First-principles data

V₂Co₄PtGeSi₄ (I4mm), at 7.5 GPa; SOGGA; magnetic moment: 0.2 μB/atom
hexagonal FeGe, +3% axial strain along [0001] at fixed cross-section; DFT-r2SCAN; magnetic moment: 1.1 μB/atom [lab value: unstrained FeGe (cubic B20, P213): saturation moment per atom = 0.5 μB]
FeZn₆ (Fm-3m), under biaxial strain of +1% in the (111) plane; EV93; magnetic moment: 0.2 μB/atom
AmSb (R-3m); DFT-r2SCAN; magnetic moment: 0.0 μB/atom
MgRh₄CoGa₂ (P4/mmm), [001]–[110] shear strain: +1.2%; DFT-HSE06; magnetic moment: 0.4 μB/atom
Ta2WVTe8 (P3m1), +1.6% biaxial strain in the (0001) plane; DFT-HSE06 (remark: doubtful: the k-mesh, or the interpolation on it, may be too coarse); magnetic moment: 0.2 μB/atom
Ni2V2O7 (C2/c), on the lattice of Zn2V2O7; SOGGA; magnetic moment: 0.4 μB/atom
YCuF₆ (R-3m); PBEsol+SOC; magnetic moment: 0.2 μB/atom